Rb3SbS4 (Pnma): theory against experiment

Volume: experiment: 32.73 Å³/atom (diffraction) | calculated: r2SCAN+rVV10 32.03 Å³/atom